First-principles data

Cu2WSe4 (P-42m) by r2SCAN+rVV10 => ratio of bulk modulus to shear modulus 1.60, longitudinal sound velocity 2.84 km s⁻¹, transverse speed of sound 1.66 km s⁻¹, average elastic wave velocity v_m 1.84 km s⁻¹, Debye temperature 190 K, lower limit of lattice thermal conductivity 0.41 W/(m·K)
Ni4Ta (I4/m) by r2SCAN (remark: metallic, and in good metals electrons carry most of the heat) => ratio of bulk modulus to shear modulus 2.92, longitudinal sound velocity 5.40 km s⁻¹, transverse speed of sound 2.62 km s⁻¹, average elastic wave velocity v_m 2.94 km s⁻¹, Debye temperature 386 K, lower limit of lattice thermal conductivity 1.1 W/(m·K)
AgC5O3NH4S (C2) by r2SCAN+rVV10 => ratio of bulk modulus to shear modulus 3.76, longitudinal sound velocity 3.84 km s⁻¹, transverse speed of sound 1.70 km s⁻¹, average elastic wave velocity v_m 1.92 km s⁻¹, Debye temperature 262 K, lower limit of lattice thermal conductivity 0.84 W/(m·K)
CaBa2Sb2 (Ibam) by r2SCAN+rVV10 => ratio of bulk modulus to shear modulus 2.36, longitudinal sound velocity 3.24 km s⁻¹, transverse speed of sound 1.69 km s⁻¹, average elastic wave velocity v_m 1.89 km s⁻¹, Debye temperature 162 K, lower limit of lattice thermal conductivity 0.31 W/(m·K)
CoLaB3O7 (Cmme) by r2SCAN+U => ratio of bulk modulus to shear modulus 1.76, longitudinal sound velocity 8.37 km s⁻¹, transverse speed of sound 4.75 km s⁻¹, average elastic wave velocity v_m 5.29 km s⁻¹, Debye temperature 750 K, lower limit of lattice thermal conductivity 2.3 W/(m·K)
AgRhCs2H6 (P-3m1) by r2SCAN => ratio of bulk modulus to shear modulus 2.29, longitudinal sound velocity 2.73 km s⁻¹, transverse speed of sound 1.44 km s⁻¹, average elastic wave velocity v_m 1.61 km s⁻¹, Debye temperature 182 K, lower limit of lattice thermal conductivity 0.45 W/(m·K)
FeNa3O3 (P21/c) by r2SCAN+U => ratio of bulk modulus to shear modulus 2.03, longitudinal sound velocity 6.04 km s⁻¹, transverse speed of sound 3.30 km s⁻¹, average elastic wave velocity v_m 3.68 km s⁻¹, Debye temperature 460 K, lower limit of lattice thermal conductivity 1.2 W/(m·K)
SnMnBiO6 (Pc) by r2SCAN+U => ratio of bulk modulus to shear modulus 2.39, longitudinal sound velocity 6.00 km s⁻¹, transverse speed of sound 3.11 km s⁻¹, average elastic wave velocity v_m 3.48 km s⁻¹, Debye temperature 451 K, lower limit of lattice thermal conductivity 1.3 W/(m·K)
MgInGe (P-62m) by r2SCAN (remark: metallic, and in good metals electrons carry most of the heat) => ratio of bulk modulus to shear modulus 2.97, longitudinal sound velocity 3.83 km s⁻¹, transverse speed of sound 1.84 km s⁻¹, average elastic wave velocity v_m 2.07 km s⁻¹, Debye temperature 222 K, lower limit of lattice thermal conductivity 0.54 W/(m·K)
Sn6Fe4Sr (Fmm2) by r2SCAN (remark: metallic, and in good metals electrons carry most of the heat) => ratio of bulk modulus to shear modulus 1.97, longitudinal sound velocity 3.94 km s⁻¹, transverse speed of sound 2.17 km s⁻¹, average elastic wave velocity v_m 2.42 km s⁻¹, Debye temperature 259 K, lower limit of lattice thermal conductivity 0.60 W/(m·K)
3R-TaS2 (R3m) by r2SCAN+rVV10 => ratio of bulk modulus to shear modulus 1.62, longitudinal sound velocity 3.78 km s⁻¹, transverse speed of sound 2.20 km s⁻¹, average elastic wave velocity v_m 2.44 km s⁻¹, Debye temperature 269 K, lower limit of lattice thermal conductivity 0.62 W/(m·K) [experiment: TaS2 (2H, CDW state, P63/mmc): Debye temperature 249 K (single crystal, calorimetric, low-temperature specific heat)]
Al4SnS7 (Pmn21) by r2SCAN => ratio of bulk modulus to shear modulus 1.28, longitudinal sound velocity 4.42 km s⁻¹, transverse speed of sound 2.73 km s⁻¹, average elastic wave velocity v_m 3.01 km s⁻¹, Debye temperature 312 K, lower limit of lattice thermal conductivity 0.66 W/(m·K)